SnGe7 [P3m1, trigonal] | PBEsol | volume per atom: 24.2 Å³ per atom
MgZnGe2O6 [R3, rhombohedral], [0001] axis strained uniaxially by +1.6% | PBEsol | E(ε) − E(0): 1.679 meV atom⁻¹ | uniaxial stress (+ tensile, − compressive): 3.719 GPa
Hf2TiSe6, free-standing 2D crystal, +2% uniaxial strain along the shortest lattice vector, other dimensions fixed | r2SCAN | ionisation energy: 5.78 eV
tetragonal SrC2 [I4/mmm], +3% uniaxial strain along [110], other dimensions held | PBEsol | E(ε) − E(0): 4.694 meV atom⁻¹ | uniaxial stress (+ tensile, − compressive): 2.557 GPa
HfSiC2 [R3m, rhombohedral], biaxially strained by -3% in the (0001) plane | SevenNet-l3i5+D3(BJ) (machine-learned potential) | E(ε) − E(0): 26.99 meV atom⁻¹ | average in-plane stress (tensile positive): -11.42 GPa
Cd4SeTe3 [R3m, rhombohedral] | PET-OMAD-S (machine-learned potential) | volume per atom: 32.7 Å³ per atom
tetragonal LiH2N, -4.5% biaxial strain parallel to (110), zero out-of-plane strain | r2SCAN | effective mass of electrons: 0.56 m₀
spinel MnRh2O4, biaxially strained by -2.4% in the (001) plane | PBEsol (remark: doubtful) | E(ε) − E(0): 8.592 meV atom⁻¹
Ba2HfZrS6 [P-3m1], on the lattice of Ba2HfZrSe6 | RPBE | computed bandgap: 0.42 eV
α-Bi2SeO5 [Aem2, orthorhombic], [001] axis strained uniaxially by +0.5% | PBE+D3(BJ) | longest Se–neighbour distance in the first coordination sphere: 1.754 angstrom | average lateral strain: -0.157 %
C, free-standing 2D crystal, biaxial in-plane strain ε = -2.4% | PBEsol | mean nearest-neighbour distance: 1.387 angstrom | geometric thickness (center to center of the outermost atoms): 0.000 angstrom | shortest bond length from C to its first coordination sphere: 1.387 angstrom | longest C–neighbour distance in the first coordination sphere: 1.387 angstrom
PbSrTi2O6 [P4/mmm] | PBEsol | hole eff. mass (directional harmonic avg.): 0.483 m₀
SrTi2ZrO6 [P4/mmm, tetragonal], under an applied pressure of 16 GPa | MACE-MPA-0 (machine-learned potential) | volume per atom: 11.0 Å³ per atom
WMo3 [P2/m], -1.5% biaxial strain in the (001) plane | PET-MAD-S 1.6 (machine-learned potential) | volume per atom: 15.6 Å³ per atom
HfSi2N4 [Cc], -3.6% uniaxial strain along [100] | PBE | effective mass of electrons: 0.51 m₀
hexagonal close-packed Pd | PBE | volume per atom: 15.4 Å³ per atom; vs experiment: Pd (Fm-3m): volume 14.75 Å³/atom (diffraction)
BiSb3S6 [R3m, rhombohedral], in the BiSb3Se6 lattice | PBE+D3(BJ) | computed minimum direct band gap: 0.490 eV
Na4LiF5 [R-3m] | SCAN | computed minimum direct band gap: 7.240 eV
GaAl2As3 [Cm, monoclinic], Cm site ordering, fraction of unlike pairs = 39% | PBEsol (remark: doubtful) | effective mass of electrons: 0.08 m₀
WS2, free-standing 2D crystal, biaxial in-plane strain ε = +1.6% | r2SCAN | E(ε) − E(0): 8.448 meV atom⁻¹ | average in-plane stress (tensile positive): 2.886 N/m
Sr3HfTi2O9 [P4/mmm, tetragonal], under an applied pressure of 16 GPa | SevenNet-0 (machine-learned potential) | volume per atom: 12.0 Å³ per atom
Zn3As2S2Cl8 [C2/m, monoclinic], under an applied pressure of 1 GPa | PBEsol | volume per atom: 21.7 Å³ per atom
Cd3Mg4S4Se3 [R3m, rhombohedral], biaxially strained by +2.4% in the (11-20) plane | PBEsol | volume per atom: 25.6 Å³ per atom
Ga3PAs2 [Imm2] | MACE-MPA-0 (machine-learned potential) | formation energy per atom: -0.38 eV per atom